crystal	symmetry	case	method	remark	result	lab value
LiTaSe2	P-6m2	-	r2SCAN	-	direction-averaged hole mass mh (harmonic mean) 0.822 m_e	-
Cd5MgS5Se	P3m1	-	r2SCAN	doubtful	lattice thermal conductivity in the c direction at 300 K 7.098 W/(m K)	-
MnHgS2	Pmc21	-	r2SCAN	not the ground state	D_calc 5.544 g/cm3; mean nearest-neighbour distance 2.459 Å; unit-cell parameter a 4.085 Å; lattice parameter b 7.034 Å; unit-cell parameter c 6.665 Å; average distance from the Mn site to its 4 nearest neighbors 2.427 Å	-
Ta4VCN4	P3m1	-	LDA	-	theoretical bandgap 0.0 eV	-
CsBaSb	P4/nmm	-	HSE06	-	theoretical bandgap 1.5 eV	-
Pb2Fe2OS2F2	I4/mmm	-3% isotropic strain within the (001) plane	BEEF-vdW	-	average DOS within approximately ±0.2 eV of the Fermi level 0.381 states/eV per atom; spin polarisation near the Fermi level -44.69 %; largest atomic spin magnetic moment 3.339 μB; E(ε) − E(0) 16.10 meV per atom; direction-averaged in-plane stress σip (positive for tension) -4.963 GPa	-
Cu2CdTiS2Se2	Fmm2	-	PET-OMat-S (machine-learned potential)	-	minimum optical phonon frequency ω_min at the Γ point (imaginary modes negative) 53.45 cm-1	-
BaCl4	P-1	-	HLE16	doubtful	average electron effective mass 3.84 m_e	-
Ag4CuNCl2	Immm	-	HSE12s	-	theoretical minimum vertical band gap 2.586 eV	-
MgCdSe2	I-42d	-	r2SCAN	-	minimum optical phonon frequency ω_min at the Γ point (imaginary modes negative) 53.58 cm-1; average κL at 300 K 6.067 W/(m K); lattice contribution to the thermal conductivity normal to the c axis at 300 K 5.958 W/(m K); lattice thermal conductivity in the c direction at 300 K 6.285 W/(m K); isotropic average of the lattice thermal conductivity tensor at 300 K in the absence of isotopic disorder 6.236 W/(m K)	-
TaSi	I41md	same cell size and shape as TaAs	PBEsol+SOC	-	average DOS within approximately ±0.2 eV of the Fermi level 0.830 states/eV per atom; mean carrier speed at the Fermi energy 2.293 10⁵ m/s	-
KIF2	P63/mmc	+3% biaxial strain in the (10-10) plane, other dimensions held	HSEsol	without LO-TO splitting	highest-frequency Γ mode without LO–TO splitting 477 cm-1	-
IrPtSi2	Pmn21	-	r2SCAN	-	electron-phonon resistivity at 300 K 25 μΩ·cm	-
Ga2AsP	P-4m2	superlattice with 3/3 periodicity	MN12-SX	-	theoretical bandgap 1.9 eV	Ga2AsP (alloy, F-43m): band gap = 2.0 eV (300 K)
alpha-V2O5	-	+1.5% isotropic strain within the (100) plane	MS1	-	cell volume per atom 13 Å^3/atom	unstrained V2O5 (Pmmn): volume = 12.65 Å³/atom (diffraction)
SrPbC4N4S4	C2	-	PBEsol	-	θD from elastic constants 258.1 K	-
PoGa2S4	I4/m	-	r2SCAN	-	static dielectric constant ε0 13	-
L12 NbZn3	-	-	PBEsol	-	bulk modulus B 143 GPa	-
CaAuAl6	P4/mmm	-	MACE-MPA-0 (machine-learned potential)	-	Hill-averaged shear modulus GH 31.98 GPa; Hill Young's modulus EH 83.29 GPa; C11 106.2 GPa; C12 37.83 GPa; C13 58.58 GPa; C33 114.6 GPa	-
WTlOIBr3	Cm	-	HSE06	-	average DOS within approximately ±0.4 eV of the Fermi level 0.370 states/eV per atom	-
InAl3Sb4	Pmm2	-1.6% uniaxial strain along [100]	PBEsol	doubtful	direction-averaged optical dielectric constant 12.97; mean long-wavelength refractive index 3.602	-
In5P4As	I-4m2	-	r2SCAN	-	cell volume per atom 26 Å^3/atom	-
BaCu2TiS3Se	P1	-	PBEsol	-	E_form -1.1 eV per atom	-
GaTaO4	Cmmm	+1% uniaxial deformation along [010]	SevenNet-l3i5 (machine-learned potential)	-	cell volume per atom 11 Å^3/atom	-
HfAgCu4	F-43m	-	PBEsol	-	νH 0.300; aggregate compressional wave velocity VP 4.875 km/s; shear sound speed (polycrystalline) 2.604 km/s; θD from elastic constants 363.9 K	-
InAl3As2Sb2	R3m	-	HSE06	-	minimum optical phonon frequency ω_min at the Γ point (imaginary modes negative) 43.06 cm-1	-
CuYSn	P63mc	-	r2SCAN	-	E_form -0.7 eV per atom	-
KCuCl2	I-42d	-0.75% biaxial strain in the (001) plane	MS1	-	E(ε) − E(0) 0.648 meV per atom; direction-averaged in-plane stress σip (positive for tension) -0.403 GPa	-
Cd3Zn3S2Te4	P3m1	+1.12% shear strain between [1-100] and [0001]	HSE06	-	theoretical bandgap 0.9 eV	-
CsRbLi2I4	Imm2	-	vdW-DF	-	cell volume per atom 42 Å^3/atom	-
Heusler MnCo2Si	Fm-3m	+1% biaxial strain in the (001) plane	PET-OMat-S (machine-learned potential)	-	minimum optical phonon frequency ω_min at the Γ point (imaginary modes negative) 233.8 cm-1	-
Sc2YGaN4	R3m	-	r2SCAN+D3(BJ)	-	E_form -1.6 eV per atom	-